DFT results

Cu3SbS4 in I-43m
functional: MACE-MPA-0 (machine-learned potential)
formation energy: 0.34 eV/atom
measured: Cu3SbS4 (I-42m): formation enthalpy = -248 kJ/mol (powder, 298 K, EMF)

Sc6BiSb in P-6m2
functional: DFT (LDA)
remark: doubtful: it includes the strain energy of another functional's geometry
formation energy: -0.47 eV/atom

copper antimony ditelluride in Pnma
functional: PET-OMAD-S+D3(BJ) (machine-learned potential)
formation energy: 0.02 eV/atom

RbMnB3F12 in Cm
functional: PBE+U
formation energy: -3.20 eV/atom

SnSi3C4 in Pm
functional: DFT-PBE
remark: doubtful: it includes the strain energy of another functional's geometry
formation energy: 0.65 eV/atom

InGa3Al2As6 in Cm
functional: revTPSS
remark: doubtful: it includes the strain energy of another functional's geometry
formation energy: -0.32 eV/atom

zinc-blende aluminum antimonide
functional: DFT (r2SCAN)
formation energy: -0.27 eV/atom
measured: formation enthalpy = -50.2 kJ/mol (cubic, 298 K)

LiNbBr3 in P63/mmc
functional: revPBE
formation energy: -0.82 eV/atom

Ca2LuCoO5 in Ima2
functional: PBE+U
formation energy: -2.93 eV/atom

La2TiMnS6 in Fm-3m
functional: SevenNet-l3i5 (machine-learned potential)
formation energy: -1.45 eV/atom

GeSnC2 in P3m1
functional: MACE-MPA-0 (machine-learned potential)
remark: doubtful: it includes the strain energy of another functional's geometry
formation energy: 0.91 eV/atom

CoPtNi2Si4 in P21/m
functional: revTPSS
remark: doubtful: it includes the strain energy of another functional's geometry
formation energy: -0.61 eV/atom

lambda-manganese dioxide
functional: DFT-PBE
formation energy: -1.64 eV/atom
measured: MnO2 (amorphous): formation enthalpy = -502.5 kJ/mol (298.15 K, precipitated)

Pb2ZrTaO6 in P4/mmm
functional: r2SCAN+rVV10
remark: doubtful: it includes the strain energy of another functional's geometry
formation energy: -2.53 eV/atom

Sn2GeSi3N8 in Pm
functional: DFT-PBE
remark: doubtful
formation energy: -0.37 eV/atom

SrCaPb2O6 in I-42m
functional: DFT-PBEsol
remark: doubtful: it includes the strain energy of another functional's geometry
formation energy: -1.76 eV/atom

Hf3ZrO8 in P-42m
functional: DFT-PBE
formation energy: -3.53 eV/atom

YInAl2O6 in R32
functional: MACE-MPA-0 (machine-learned potential)
formation energy: -2.88 eV/atom

K2TaNbO6 in R3m
functional: SevenNet-l3i5 (machine-learned potential)
formation energy: -2.56 eV/atom

cubic PbZrO3 in Pm-3m, started as Pm-3m
functional: DFT-PBEsol
remark: doubtful: it includes the strain energy of another functional's geometry
formation energy: -2.53 eV/atom

In2O3 in Pbcn
functional: r2SCAN+D3(BJ)
remark: doubtful: it includes the strain energy of another functional's geometry
formation energy: -1.87 eV/atom
measured: In2O3 (Ia-3): formation enthalpy = -925.27 kJ/mol (298 K)

Li2PbWO6 in P4/m
functional: DFT-PBEsol
formation energy: -1.68 eV/atom

MgFeF4 in Cmmm
functional: DFT-PBE
formation energy: -2.72 eV/atom

HfTa3 in P-6m2
functional: DFT (r2SCAN)
formation energy: 0.31 eV/atom